Computed values

| Compound | Space group | System | Method | Remark | Result | observed |
|---|---|---|---|---|---|---|
| ordered Hf0.75Zr0.25O2 | Amm2 | -0.75% equibiaxial strain in (010) | PET-OMAD-S (machine-learned potential) | - | average volume per atom 11 Å³/atom | - |
| CrLiO2 | C2/m | - | SCAN | - | maximum local spin moment 2.771 μB | CrLiO2 (R-3m): ordered moment = 2.68 μB (for Cr, give or take 0.13) |
| Zn13Fe | C2/m | +1.6% equibiaxial strain in (001), other strain components zero | DFT (PBEsol) | - | calculated bandgap 0.0 eV | - |
| AlInNSb | R3m | +2% equibiaxial strain in (0001) | DFT-LDA | - | D(E) averaged from about 0.2 eV below to about 0.2 eV above E_F 0.233 states/eV per atom; avg. in-plane stress (+ = tension) 2.398 GPa | - |
| ordered Sn0.25Ge0.5Si0.25 | Cm | uniaxial strain ε = -3% along [100] | PET-OMat-S (machine-learned potential) | - | E(ε) − E(0) 8.052 meV atom⁻¹; longitudinal stress in uniaxial tension (+) or compression (−) -3.307 GPa | - |
| Co2TiZrSi4 | Pm | - | DFT (PBEsol) | - | unit-cell parameter a 5.005 Å; unit-cell edge length b 3.756 Å; lattice parameter c 5.651 Å; ρ_calc 5.773 g cm⁻³; mean NN distance 2.398 Å; interaxial angle β in the conventional cell 90.90 degrees | - |
| Mg3BiPAs2 | P-6m2 | - | DFT (PBEsol) | without LO-TO splitting | maximum zone-center phonon frequency (no LO-TO splitting) 408 cm-1 | - |
| ordered NiGe0.5Si0.5 | Pmn21 | uniaxial strain ε = -1.2% along [100] | DFT (PBE) | - | maximum first-shell bond length around nickel 2.910 Å; average lateral strain 0.519 % | - |